Computed values

crystal & space group & lab value & functional & V/N [Å^3/atom] \\
\hline
GaNb4S8 & F-43m & volume = 19.14 Å³/atom (293 K, diffraction) & SCAN & 19 \\
Co3S4 & Fd-3m & volume = 14.91 Å³/atom (diffraction) & r²SCAN0 & 16 \\